Simulation summary

compound; symmetry; case; theory; remark; result; experimental value
Ga4SSe2Te; P3m1; -; HSE06@PBE; -; calculated lowest direct band-gap energy E_dir 1.258 eV; -
ordered PdTe0.5Se1.5; P21; +0.8% equibiaxial strain in (010); DFT-PBEsol; -; "length of lattice vector a 6.307 Å; lattice parameter b 6.193 Å; c 6.318 Å; crystallographic density Dx 7.770 g/cm³; average nearest-neighbour interatomic distance 2.560 Å; minimum first-shell coordination distance d_min of Se 2.516 Å"; -
Hf2O8SiTi; Pm; -; PBE0; -; calculated bandgap energy 4.3 eV; -
SnGeSi14; P-42m; -; DFT-PBEsol; -; lowest Γ-point phonon frequency excluding acoustic modes (imaginary reported as negative) 81.55 cm⁻¹; -
hafnium(IV) silicate; Cmmm; -0.75% [001] uniaxial strain; DFT-PBE; without LO-TO splitting; highest Γ-point phonon frequency 834 cm⁻¹; unstrained HfSiO4 (I41/amd): highest zone-centre phonon 1018 cm⁻¹ (Raman spectroscopy)
ordered Hf0.5Ti0.5Si; Pmc21; +1.5% biaxial (001) strain at constant perpendicular cell length; CHGNet 0.3.0 (machine-learned potential); -; "strain energy per atom 6.523 meV per atom; average of the two in-plane principal stresses (tension taken as positive) 4.231 GPa"; -
GeNi2SiYb; I4mm; -; PET-OMat-S (machine-learned potential); -; "G_VRH 52.73 GPa; VRH Young's modulus 139.3 GPa; stiffness matrix element C11 198.0 GPa; stiffness matrix element C12 67.07 GPa; stiffness matrix element C13 110.5 GPa; stiffness matrix element C33 208.8 GPa"; -
ordered In0.5Al0.5N; P3m1; +2% equibiaxial strain in (0001); DFT-PBE; -; "length of lattice vector a 3.403 Å; c 5.447 Å; crystallographic density Dx 5.161 g/cm³; average nearest-neighbour interatomic distance 1.983 Å; minimum first-shell coordination distance d_min of N 1.883 Å; longest N–neighbour distance in the first coordination sphere 2.212 Å"; -
Li3Ni2O6Sb; C2/m; C2/m atomic arrangement with 67% mixed pairs; HSEsol; -; calculated bandgap energy 4.0 eV; -
beta-Li3PO4; Pmn21; +2.4% uniaxial strain along [001], other dimensions held; DFT-PBE; -; "harmonic average of the effective mass of holes over crystal directions 3.489 m_e; strain energy per atom 1.924 meV per atom; longitudinal stress in uniaxial tension (+) or compression (−) 3.140 GPa"; -
InLiSe4Zn2; I-42m; -; DFT-PBE; -; average electron effective mass 0.14 m_e; -
Se2Te2Zr5; C2/m; -; DFT-PBEsol; -; density of electronic states g(E) within roughly 0.2 eV on either side of the Fermi level 0.589 states/eV per atom; -
S6Ti2Zr; P-3m1; cell parameters taken from ZrSn2S6; DFT (r2SCAN); -; average electron effective mass 0.53 m_e; -
wurtzite zinc telluride; -; -; PBE0@PBE; -; calculated lowest direct band-gap energy E_dir 3.151 eV; ZnTe (P63mc): band gap 2.3 eV (nanostructure, micro-photoluminescence of single nanowires at room temperature)
vanadous chloride; C2/m; +1.5% equibiaxial strain in (001); PBE+D3(BJ); -; magnetization M 0.0 μB per atom; -
K2NbO6Ta; P4/mmm; -; DFT (LDA); -; B0 212 GPa; -
RbAu; Pm-3m; +2.25% biaxial strain in the (001) plane; PET-OMat-S (machine-learned potential); -; volume 38 Å^3/atom; unstrained RbAu (Pm-3m): volume 34.41 Å³/atom (293 K, diffraction)
Al2AsGa2Sb3; R3m; -2.25% [0001] uniaxial strain, lateral dimensions fixed; DFT (r2SCAN); -; average electron effective mass 0.20 m_e; -
BrNNi2; P-6m2; -; SevenNet-0 (machine-learned potential); -; formation enthalpy 0.5 eV atom⁻¹; -
AgCo2CuNb2; Pmma; strained +3% in shear between [100] and [010]; r²SCAN+rVV10; -; magnetization M 0.7 μB per atom; -
AuInMn2; P4/mmm; -2% equibiaxial strain in (110); DFT-PBE; -; out-of-plane strain normal to (110) 1.160 %; -
TiSn2S3Se3; P3m1; -; hybrid DFT (HSE06); -; calculated lowest direct band-gap energy E_dir 1.060 eV; -
InPPt2Y; P4/nmm; -; DFT (LDA); -; density of electronic states g(E) within roughly 0.2 eV on either side of the Fermi level 0.657 states/eV per atom; -
Pb2SnTiO6; P4/mmm; at 6 GPa; DFT (LDA); -; calculated bandgap energy 1.8 eV; -
Ca4MnO13V3; R3m; -; PBE+U; -; volume 12 Å^3/atom; -
Co3Mn; P4/mmm; -; DFT-PBE; -; "density of electronic states g(E) within roughly 0.4 eV on either side of the Fermi level 1.741 states/eV per atom; largest local magnetic moment (spin contribution) 2.130 μB"; Co0.75Mn0.25 (alloy, Fm-3m): ordered moment 0.6 μB (for Co, average moment)
ordered Sc0.75In0.25N; Cmmm; -; PBEsol0; doubtful: it includes the strain energy of another functional's geometry; total energy with respect to the C2/m configuration with 42% unlike-atom pairs 2.724 meV per atom; -
BiAlS3; R3c; -; DFT (r2SCAN); -; calculated bandgap energy 1.6 eV; -
Be8ErV4; I4/mmm; -; DFT-PBE; -; formation enthalpy 0.2 eV atom⁻¹; -
Cd4HgSe2Te3; Imm2; -; Stillinger-Weber (force field); -; lowest Γ-point phonon frequency excluding acoustic modes (imaginary reported as negative) 39.01 cm⁻¹; -
NaPb3; P4/mmm; -; DFT (LDA); doubtful; "density of electronic states g(E) within roughly 0.2 eV on either side of the Fermi level 0.457 states/eV per atom; mean Fermi speed 6.332 10⁵ m/s"; -
ordered Sc0.5In0.5N; P4/mmm; -; DFT (r2SCAN); -; volume 12 Å^3/atom; -